1. γ-TiCu (P4/nmm): AM05 density of states within about 0.2 eV of the Fermi level 0.616 states/eV per atom, mean Fermi velocity 3.639 10⁵ m/s
2. rhombohedral Sr2N (strontium nitride) (R-3m), under uniaxial strain of +1.6% in the [0001] direction: GGA-PBEsol volume 29.0 Å³ per atom
3. cubic MnRhNiSn intermetallic (F-43m), at 20 GPa: GGA-PBEsol net magnetic moment 1.01 μB per atom [measured: MnRhNiSn (L2_1 Heusler, Fm-3m) at ambient pressure: saturation moment per atom 1.01 μB]
4. hexagonal GeSe (P6_3/mmc): rev-vdW-DF2 (remark: doubtful) energy relative to the Pnma structure 71.86 meV/atom
5. monoclinic ordered Hf0.25Ti0.75Si (P2_1/m): PET-OMat-S (machine-learned potential) energy relative to the Pm order with 30% unlike pairs 2.409 meV/atom
6. orthorhombic GeHfO4 (Cmmm): rSCAN formation energy -2.73 eV per atom
7. cubic Cs2MnF6 (cesium manganese fluoride) (Fm-3m): GGA-PBEsol density 4.113 g/cm³, mean distance to the nearest neighbour 2.122 Å, lattice constant a 8.888 Å, mean distance from the Cs site to its 12 nearest neighbours 3.168 Å [measured: density 4.068 g/cm³ (K2PtCl6 type, X-ray density), a = 8.972 Å (powder, experimental value quoted from Hoppe and Hofmann)]
8. CdSnSSe, atomically thin sheet: HSE (remark: doubtful) electron affinity 3.37 eV
9. LaY3N4 (Cmmm): GGA-PBEsol longest distance from N to its first shell of neighbours 2.535 Å
10. monoclinic HfZr2Ti3N6 (hafnium zirconium titanium nitride) (Cm), ε_biax = +3% in the (001) plane, all other strains zero: r²SCAN mean distance to the nearest neighbour 2.185 Å, shortest distance from N to its first shell of neighbours 2.101 Å, longest distance from N to its first shell of neighbours 2.336 Å
11. Sc2Te3 (scandium telluride), atomically thin sheet, uniaxial Δa/a0 = +2%, with a the shortest lattice vector: r²SCAN electron affinity 4.72 eV
12. trigonal ordered HgS0.5Se0.5 (P3m1): GGA-PBE bulk modulus 45 GPa